HfTiO4 (Cmmm) by DFT (r2SCAN) => energy of formation -3.53 eV/atom; vs measured: HfTiO4 (orthorhombic alpha-PbO2 type, disordered, Pbcn): formation enthalpy -2034 kJ/mol (powder, 298 K, oxide-melt solution calorimetry with tabulated oxide enthalpies)
WPt (P4/mmm, no. 123) by DFT (PBE) => bulk modulus 297 GPa
CrAl8 (P63/mcm, no. 193) by DFT (r2SCAN) => net moment 0.00 μB/atom
BiHg3I3 (R3m) by r²SCAN+rVV10 => net moment 0.00 μB/atom
Os2Rh3Ir (R-3) by the learned potential PET-MAD, at its own relaxed structure and not DFT's => volume, as a learned potential alone relaxes it 13.91 Å³ per atom, formation energy, as a learned potential alone relaxes it 0.067 eV per atom, energy above rivals, as a learned potential alone relaxes it 74 meV per atom
Hf7Ti3O20 (P-1, no. 2) by hybrid DFT (HSE06) => energy of formation -3.49 eV/atom
Pd2Sb (Pnma) by DFT (r2SCAN) => shear modulus 33 GPa, Young's modulus 90 GPa
Zn3As2 (R3m) by DFT (r2SCAN) => density 5.67 g/cm³, energy above competing phases 41 meV/atom, cohesive energy 2.21 eV/atom, states at Fermi level 0.08 per eV per atom; vs measured: Zn3As2 (phase not stated): density 5.578 g/cm³ (300 K, pycnometry)
ZnCN2 (I-42d, no. 122) by r²SCANh => net moment 0.00 μB/atom
K4Au5Bi (C2/m, no. 12) by DFT (r2SCAN) => volume 28.6 Å³/atom
SrCaS2 (R-3m) by r²SCAN+rVV10 => energy of formation -2.48 eV/atom
Te2O3F2 (P-1, no. 2) by r²SCAN+rVV10 => net moment 0.00 μB/atom
MgHgTe2 (I-42d, no. 122) by a learned potential, Reuss's bound at 300 K, on a structure that the potential relaxed and DFT didn't => Reuss bulk modulus at 300 K by a learned potential 43.8 GPa
Hg2CdSe2Cl2 (I212121) by DFT (PBE) => density 5.81 g/cm³, energy above competing phases 7 meV/atom, cohesive energy 1.92 eV/atom
TiCu4Zn (F-43m, no. 216) by DFT (r2SCAN) => bulk modulus 151 GPa
SnS (Ama2, no. 40) by rev-vdW-DF2 => density 5.14 g/cm³, energy above competing phases 14 meV/atom; vs measured: SnS (herzenbergite, Pnma): density 5.197 g/cm³ (calculated from cell, X-ray)